Computed values

## Tl2AgBiCl6 (space group Fm-3m)
DFT (r2SCAN) results
volume: 30.3 Å³ per atom

## IrIn6 (space group P4/mmm, #123)
PET-OMAD-S (machine-learned potential) results
lowest optical phonon at the zone centre (negative if imaginary): 37.01 cm⁻¹

## CsSrScI6 (space group P312)
DFT (PBEsol) results
bulk modulus: 9 GPa

## MnGa4 (space group Im-3m, #229), P = 8 GPa
hybrid DFT (HSE06) results
magnetic moment: 0.00 μB per atom

## ordered In0.5Ga0.5P0.5Sb0.5 (space group R3m, #160)
r2SCAN+rVV10 results
volume: 27.0 Å³ per atom

## ScZnAg2 (space group P4mm, #99), at the lattice parameters of ScAuAg2
DFT (r2SCAN) results
calculated band gap: 0.00 eV

## GeSe (space group Cmcm, #63), at the lattice parameters of GeTe
rVV10 results
remark: without LO-TO splitting
highest zone-center phonon: 253 cm⁻¹
measured: unstrained GeSe (gamma, hexagonal layered, P63mc): highest zone-centre phonon 269 cm⁻¹ (Raman spectroscopy)

## Ti4NbCo (space group P4/mmm, #123), shear strain of +6.75% between the [001] and [100] directions
DFT (r2SCAN) results
lowest optical phonon at the zone centre (negative if imaginary): 92.93 cm⁻¹